{"compound": "In₃N₂P", "space_group": "P3m1", "method": "DFT-PBEsol", "cell volume per atom [A^3/atom]": 18}
{"compound": "AgSbTeSe", "space_group": "R3m", "method": "DFT-r2SCAN", "cell volume per atom [A^3/atom]": 26}
{"compound": "Co₄GeSi₃", "space_group": "R3", "method": "GFN1-xTB (tight binding)", "cell volume per atom [A^3/atom]": 12}
{"compound": "anatase-type SnO2", "space_group": "I41/amd", "measured": "SnO2 (P42/mnm): volume 11.92 Å³/atom (diffraction)", "method": "DFT-PBEsol", "cell volume per atom [A^3/atom]": 14}